Computed values

formula  symmetry  system  measured  method  remark  cell volume per atom [A^3/atom]
Zr2RhNiCu2Al2  P-4m2, #115  -  -  PBEsol  -  14.7
Ge2BiSbSe5  Cm, #8  -0.5% axial strain in the [100] direction  -  r²SCAN  -  27.5
MgFeF6  R-3  -  -  SOGGA11  doubtful  14.1
intermetallic HfAu2In  P4/mmm, #123  -  HfAu2In (Fm-3m): volume = 17.28 Å³/atom (diffraction)  PBEsol  -  19.1